Computed values

Formula  Space group  Case  lab value  Functional  Result
Ta$_{2}$NiBa$_{3}$O$_{9}$  P-3m1, No. 164  -  -  PBE+U  energy of formation -3.1 eV per atom
GaP  -  -  static permittivity = 11.1 (zincblende, 300 K)  revPBE+D3  static permittivity 12
MoCdTeO$_{6}$  P-42$_{1}$m, No. 113  based on the r²SCAN-rVV10 crystal structure  band gap = 3.59 eV (tetragonal)  DD-RSH-CAM with spin-orbit coupling  calculated band gap 5.2 eV
hexagonal Laves phase Al$_{2}$Zr  -  -  a = 5.282, c = 8.748 Å (Zn2Mg type)  B3LYP  lattice constant a 5.306 Å; lattice constant c 8.800 Å
Nb$_{4}$Sr$_{5}$O$_{15}$  P-3c1, No. 165  -  band gap = 4.04 eV (powder, diffuse reflectance onset)  r2SCANh  calculated least direct gap 4.29 eV
B1 RbCl  -  -  volume = 35.60 Å³/atom (diffraction)  r2SCAN  volume 36 Å³ per atom
Sn2Ta2O7  Fd-3m  -  volume = 13.04 Å³/atom (diffraction)  PBE0  volume 14 Å³ per atom
filled skutterudite Ru$_{4}$CeSb$_{12}$  -  -  optical gap = 0.05 eV (filled skutterudite, zero gap from resistivity, optical)  HSE06  calculated band gap 0.0 eV
Ag$_{2}$Sc  I4/mmm, No. 139  -  a = 3.519, c = 8.992 Å (MoSi2 type)  HSEsol  lattice constant a 3.502 Å; lattice constant c 8.865 Å
ZnCo2O4  Fd-3m  -  -  vdW-DF2  energy of formation -1.5 eV per atom
CrBaO$_{4}$  Pnma, No. 62  -  formation enthalpy = -1428 kJ/mol (298 K)  BLYP  energy of formation -2.6 eV per atom
Ni2In-type GaPtMn  -  -  a = 4.331, c = 5.574 Å (300 K, neutron powder diffraction)  HSEsol  lattice constant a 4.325 Å; lattice constant c 5.570 Å